Computed values

orthorhombic PdSn in No. 62, biaxial ε_∥ = +1%, (100) plane; PET-OMat-S (machine-learned potential); cell volume per atom 20.0 A^3/atom; vs experimental value: unstrained PdSn (Pnma): volume 18.74 Å³/atom (diffraction)
monoclinic PdCdP₄ in No. 7, using the PdZnP₄ cell parameters; HSEsol; computed minimum direct band gap 1.227 eV